Within PBE+U, inverse spinel MgFe$_{2}$O$_{4}$ (space group Imma) (remark: the highest of several in any direction) is found to have a LO(Γ) frequency of 667 cm⁻¹.
Within DFT-r2SCAN, cubic BaZrO$_{3}$ is found to have a calculated min. direct gap of 3.93 eV. When it is measured, the smallest direct gap is 4.89 eV (cubic perovskite, UV-visible transmittance).
Within revTPSS, trippkeite CuAs$_{2}$O$_{4}$ is found to have an average volume per atom of 15.3 Å^3/atom. Experiment gives CuAs2O4 (P42/mbc) a volume of 14.65 Å³/atom (diffraction).
millerite (NiS) (space group R3m) was studied in revPBE, where its E$_{form}$ equals -0.28 eV/atom. Experimentally, NiS (R3m) has a formation enthalpy of -82 kJ/mol, or -0.425 eV/atom (millerite, 298.15 K).
KB$_{6}$ (space group Pm$\bar{3}$m) was studied in r2SCAN+D3, where its a-axis length equals 4.196 Å. In the lab, it shows a = 4.232 Å.
Within r2SCAN+D3, HfMo2 (space group Fd-3m) is found to have an a-axis length of 7.519 Å. In the lab, it shows a = 7.555 Å (η, MgCu2 type).
Within rVV10, ZrSe3 (space group P21/m) is found to have an E$_{form}$ of -1.02 eV/atom.
Tl$_{3}$VS$_{4}$ (space group I$\bar{4}$3m) was studied in DFT-HSE06, where its average volume per atom equals 27.9 Å^3/atom. As measured, Tl3VS4 (I-43m) has a volume of 26.41 Å³/atom (diffraction).
rock salt RbCl was studied in revPBE, where its E$_{form}$ equals -1.93 eV/atom. In experiments on it, the formation enthalpy is -439 kJ/mol (298 K).
Within r2SCAN+D3, K4Nb6O17 (space group Pna21) is found to have an average volume per atom of 15.3 Å^3/atom. As measured, it has a volume of 15.55 Å³/atom (diffraction).
Within G0W0 from r2SCAN, Ba$_{3}$Zr$_{2}$S$_{7}$ (space group P4$_{2}$/mnm) (r2SCAN+rVV10 optimized structure) is found to have a calculated band-gap energy of 1.89 eV. In the lab, Ba3Zr2S7 (P42/mnm) shows a band gap of 1.28 eV (single crystal, 295 K, photoluminescence peak).
Ni2TiSn (space group Fm-3m) was studied in revPBE+D3, where its average volume per atom equals 13.6 Å^3/atom. Measurements on it find a volume of 14.11 Å³/atom (diffraction).
clinopyroxene CaFeSi$_{2}$O$_{6}$ was studied in revPBE+D3, where its spin magnetic moment of Fe equals 3.41 μB.
Within rVV10, RbInS$_{2}$ (space group C2/c) is found to have an a-axis length of 11.192 Å, a b lattice parameter of 11.192 Å, a c of 15.674 Å and a unit-cell angle β of 100.29 degrees. Experimentally, RbInS2 (C2/c) has a = 11.065, b = 11.064, c = 15.58 Å (single crystal, 153 K, single-crystal X-ray diffraction, on the paper's own axes).
Hf$_{2}$InC MAX phase (space group P6$_{3}$/mmc) was studied in SCAN, where its average volume per atom equals 17.3 Å^3/atom.
chalcopyrite AgFeSe$_{2}$ (space group I$\bar{4}$2d) (using the r²SCAN-relaxed structure) was studied in r2SCAN0, where its calculated band-gap energy equals 2.73 eV. Experiment gives it a band gap of 0.23 eV (chalcopyrite).
spinel MnFe2O4 (space group Fd-3m) was studied in DFT-HSE06, where its a-axis length equals 8.508 Å. In experiments on MnFe2O4 (Fd-3m), a = 8.457 Å (spinel).
rock salt LaN was studied in HSEsol, where its calculated band-gap energy equals 0.54 eV.
Within BLYP, wurtzite CdSe (space group P63mc) (remark: of the electrons alone, at long wavelengths) is found to have a real part of the refractive index of 2.94 and a birefringence Δn of 1.99e-05. Experiment gives it a refractive index of 2.4 (at 4300 nm) and a size of the birefringence of 0.019 (single crystal, positive (ne > no)).
FeB-type TiSi (space group Pnma) was studied in revPBE, where its E$_{form}$ equals -0.75 eV/atom. As measured, TiSi (Pnma) has a formation enthalpy of -39.2 kcal/mol (298 K).
Within DFT-PBEsol, FeOCl (space group Pmmn) (remark: in its own antiferromagnetic order) is found to have a magnetic moment per atom of 0.00 μB per atom.
TaCl$_{5}$ (space group C2/m) was studied in DFT-r2SCAN, where its calculated min. direct gap equals 3.13 eV.
Co2FeSi (space group Fm-3m) was studied in r2SCANh, where its a-axis length equals 5.595 Å. As measured, it has a = 5.647 Å (L2_1 full-Heusler).
Within PBE0, BaAg$_{2}$SnS$_{4}$ (space group I222) is found to have a calculated min. direct gap of 2.80 eV.